First-principles data

With HSE06 hybrid DFT, we obtain for MoNi5Al4 (space group P4/mmm, no. 123) (biaxial ε_∥ = +0.5%, (001) plane) a calculated band gap of 0.00 eV.

Calculations on Sr6Pt2Au (space group P-31m, no. 162) with MS-PBEl yield a formation energy from the elements of -0.55 eV/atom.

Calculations on Sr2RhCoN (space group P4/mmm) with HSE06 hybrid DFT yield a total magnetic moment per atom of 0.38 μB per atom.

Calculations on In5Au2SnSb (space group Imm2, no. 44) with PET-OMat-S (machine-learned potential) (remark: doubtful: it relaxed to a cell whose proportions differ from the given one's by over 8%) yield a lowest optical-branch frequency at the BZ center (negative for an imaginary mode) of 35.63 cm-1.

With N12, we obtain for Ag2SbAsSe4 (space group Imma, no. 74) an average volume per atom of 22.0 Å3/atom.

With EAM (force field), we obtain for Mg2NiAl (space group P6_3/mmc, no. 194) (uniaxial [1-100] strain of +1.5%, laterally clamped) an energy relative to the unstrained structure of 1.191 meV/atom and a uniaxial tensile stress (negative in compression) of 1.313 GPa.

Calculations on bcc Sr with WC yield an average volume per atom of 49.1 Å3/atom. In the lab, Sr (Fm-3m) shows a volume of 56.32 Å³/atom (diffraction).

With r2SCAN meta-GGA, we obtain for Nb2AlC MAX phase (space group P63/mmc) (+2.4% shear strain between [1-100] and [11-20]) a calculated band gap of 0.00 eV. Experimentally, unstrained Nb2AlC (MAX phase, P63/mmc) has a band gap of 0 eV (a metal, no gap).

Calculations on GeH2ClI (space group Pna2_1, no. 33) (under an applied pressure of 8 GPa) with HSE06+D3 yield an average volume per atom of 16.8 Å3/atom.

Calculations on CaIrO3-type Ga2O3 (space group Cmcm) with G0W0+BSE yield a refractive index n at 589 nm with electron-hole interaction of 2.124. Experimentally, Ga2O3 (C2/m) has a refractive index of 1.92 (at 589 nm).

With TASK, we obtain for CrN (space group I4/mmm, no. 139) (uniaxial [100] strain of -3%) a total magnetic moment per atom of 0.00 μB per atom.

Calculations on zincblende CdS (space group F-43m, no. 216) with HSE06 hybrid DFT yield a calculated band gap of 2.10 eV. In experiments on it, the band gap is 2.5 eV (β, zincblende).